First-principles data

With the RPA on formation and cohesion (on r2SCAN's orbitals), we obtain for NaCl-type protactinium carbide a formation energy by the RPA of -0.81 eV per atom. Measurements on ThC (Fm-3m) find a formation enthalpy of -123.8 kJ/mol (298 K, standard enthalpy of formation). With the RPA on formation and cohesion (on r2SCAN's orbitals), we obtain for B1 thorium(IV) carbide a formation energy by the RPA of -0.39 eV per atom. With the RPA on formation and cohesion (on r2SCAN's orbitals), we obtain for CGaNb3 (space group Cmcm) a formation energy by the RPA of -0.59 eV per atom and a cohesive energy by the RPA of 6.73 eV per atom.